First-principles data

When Zn3In (I4/mmm) is calculated with GGA-PBE, the V/N is 18.1 A^3/atom.
We ran r2SCAN+D3(BJ) on Mo4S5Se3 (P3m1) (+2% biaxial strain in the (0001) plane) and found that its E_strain is 11.99 meV/atom and its average in-plane stress (tensile positive) is 4.950 GPa.
When Cu2InGaO4 (P-3m1) (+2% biaxial strain in the (10-10) plane, other dimensions held) is calculated with GGA-PBE, the average nearest-neighbor distance is 1.956 Å, the minimum first-shell distance around O is 1.896 Å and the longest center-to-vertex distance in the O coordination polyhedron is 2.119 Å.
We ran PBE0 on PbCdSSe (P3m1) and found that its theoretical Eg^dir is 2.612 eV.
We ran MACE-MPA-0 (machine-learned potential) on Cd5S4Se (R3m) and found that its enthalpy of formation is -0.64 eV/atom.
We ran PET-OMat-S (machine-learned potential) on MgCrO4 (Cmcm) and found that its V/N is 12.7 A^3/atom. In the lab, MgCrO4 (Cmcm) shows a volume of 11.78 Å³/atom (diffraction).
We ran GW (G₀W₀@PBE) on HfSnS2Se2 (P3m1) (under uniaxial strain of -0.75% in the [11-20] direction) and found that its theoretical E_gap is 1.32 eV.
We ran CHGNet 0.3.0 (machine-learned potential) on Co (Fd-3m) and found that its lowest ω_opt(Γ) (< 0 if imaginary) is -171.7 1/cm.
When MoSnS2Se2 (P3m1) (same cell size and shape as ZrSnS2Se2) is calculated with rev-vdW-DF2, the average nearest-neighbor distance is 2.602 Å and the Mo-site bond length averaged over the 6 nearest neighbours is 2.567 Å.
We ran SevenNet-0 (machine-learned potential) on BaAlBO3F2 (P-62c) and found that its V/N is 12.7 A^3/atom. As measured, BaAlBO3F2 (P63/m) has a volume of 12.12 Å³/atom (diffraction).
When Mo2CoNi (Pmmm) is calculated with GGA-PBEsol, the electronic DOS in a window of about ±0.2 eV centered on the Fermi energy is 0.761 states/eV per atom.
When Cd2Sn4S3Se3 (P2/m) (same cell size and shape as Pb2Sn4S3Se3) is calculated with GGA-PBEsol (remark: doubtful: the gap is so narrow that the bands may be crossed or inverted), the theoretical Eg^dir is 0.142 eV.
When Au3NbSe4 (P-43m) is calculated with r²SCAN, the average electron effective mass is 0.22 m₀.
We ran SevenNet-l3i5 (machine-learned potential) on YSc4InN6 (C2) (remark: without LO-TO splitting) and found that its highest phonon wavenumber at q = 0 (without LO–TO splitting) is 602 1/cm.
We ran r2SCAN+rVV10 on Ag3GaO3 (R32) (remark: doubtful: the average over energy may be far from the value at the Fermi level itself, and can even change the other way) and found that its electronic DOS in a window of about ±0.2 eV centered on the Fermi energy is 0.488 states/eV per atom.
We ran PET-OMAD-S (machine-learned potential) on TaW3 (Pm-3n) and found that its V/N is 16.4 A^3/atom.